According to r2SCAN+rVV10, Sb7Te(01-15) surface (R-3m, No. 166) has a surface energy of 0.37 J/m2.

According to DFT (r2SCAN), a (1 0 0)-oriented surface of lanthanum gold tantalum oxide (La8AuTa7O32) (P1, No. 1) has a surface energy of 1.10 J/m2.

At the r2SCAN+rVV10 level, monoclinic FeAsO4 shows a density of 4.37 g/cm³, an energy above competing phases of 21 meV/atom and a cohesive energy of 4.73 eV/atom. Measurements on FeAsO4 (P21/c) find a density of 4.32 g/cm³ (monoclinic, single crystal, specific gravity).

According to r2SCAN+U, V2SiO5 (P-1, No. 2) has a shear modulus of 85 GPa and a Young's modulus of 217 GPa.

According to DFT (r2SCAN), Ag4CuCd7In4Se15At(1 1 -1) surface (P1, No. 1) has a surface energy of 0.34 J/m2.

According to hybrid DFT (HSE06), barium titanium oxide (BaTiO3) (R-3, No. 148) has a calculated least direct gap of 5.29 eV, a calculated band gap with spin-orbit coupling of 5.26 eV, a density of 5.40 g/cm³ and an energy above competing phases of 121 meV/atom. Experimentally, BaTiO3 (P4mm) has a smallest direct gap of 3.05 eV (298 K, optical absorption). Experimentally, BaTiO3 (perovskite, P4mm) has a density of 6.02 g/cm³. Experimentally, BaTiO3 (tetragonal, P4mm) has a band gap of 3.3 eV.

According to DFT (r2SCAN), Li2MgHfZrN4 (P2/c, No. 13) has an energy of formation of -1.46 eV/atom.

According to r2SCAN+rVV10, a neutral vacant selenium site in strontium lead selenide (Sr3PbSe4) (Pm-3m, No. 221) (Se-rich) has a defect formation energy of 4.09 eV.

According to r2SCAN+rVV10, AgAl5Te2Se6 (P2, No. 3) has a density of 4.43 g/cm³, an energy above competing phases of 46 meV/atom and a cohesive energy of 3.86 eV/atom.

According to DFT (r2SCAN), a (10-14)-oriented surface of scandium niobium aluminum boride (ScNb2AlB4) (P6_3/mmc, No. 194) has a surface energy of 2.83 J/m2.

At the r2SCAN+rVV10 level, In (Cmcm, No. 63) shows a density of 7.26 g/cm³, an energy above competing phases of -10 meV/atom, a cohesive energy of 2.66 eV/atom and a states at Fermi level of 0.37 per eV per atom. When In (A6, I4/mmm) is measured, the density is 7.31 g/cm³ (298 K). When In (I4/mmm) is measured, the cohesive energy is 2.52 eV per atom (0 K).

According to DFT (r2SCAN), the Y-Ni-Al compound YNiAl4 (Cmcm, No. 63) has an energy of formation of -0.58 eV/atom. In experiments on it, the formation enthalpy is -327 kJ/mol (high-temperature direct synthesis calorimetry).

According to hybrid DFT (HSE06), ordered BeSe0.75S0.25 (Pmn2_1, No. 31) has a calculated least direct gap of 4.37 eV, a density of 3.88 g/cm³ and an energy above competing phases of 14 meV/atom.

At the DFT (r2SCAN) level, Na2CdSiO4 (Pc, No. 7) shows a volume of 13.7 Å³/atom.

At the r2SCAN+rVV10 level, copper indium aluminum telluride (Cu3In2AlTe6) (I-42d, No. 122) shows an energy of formation of -0.35 eV/atom.

At the r2SCAN+U level, BaNiP2O7(0 1 1) surface (P2_1/c, No. 14) (on: cation) shows an adsorption energy of CO on a metal or metalloid ion of -0.64 eV and an adsorption energy of H2O on a metal or metalloid ion of -1.04 eV.

At the hybrid DFT (HSE06) level, Mg3S3Cl4 (Cm, No. 8) shows a calculated least direct gap of 3.02 eV.

According to a search for surface states (r2SCAN), Ag4SnGe3P4H12I8Br4 (P1, No. 1) has a calculated part of the gap that surface states fill of 0.00 eV, a calculated reach of filled surface states into the gap of 0.00 eV and a calculated reach of empty surface states into the gap of 0.00 eV.

At the DFT (r2SCAN) level, tantalum niobium bismuth selenide (Ta2Nb2BiSe) (Pmma, No. 51) shows a net moment of 0.00 μB/atom.

According to hybrid DFT (HSE06), pyrochlore Y2Hf2O7 (Fd-3m) has an energy of formation of -3.67 eV/atom.

According to DFT (r2SCAN), Mg4Co2Rh5As3P3 (P4/mmm, No. 123) has a density of 7.11 g/cm³, an energy above competing phases of 70 meV/atom, a cohesive energy of 4.33 eV/atom and a states at Fermi level of 0.28 per eV per atom.

According to DFT (r2SCAN), a (1 1 1)-oriented surface of neodymium copper oxide (NdCuO3) (Pbcm, No. 57) (remark: 4f levels left out) has an ionization energy of 5.85 eV.

According to r2SCAN+rVV10, potassium niobium chloride (KNb2Cl9) (P6_3/mmc, No. 194) has an energy of formation of -1.70 eV/atom.

According to DFT (r2SCAN), a (1 1 0)-oriented surface of Ta-Nb-W-Re compound Ta2NbW4Re2 (I4/mmm, No. 139) has a surface energy of 3.37 J/m2.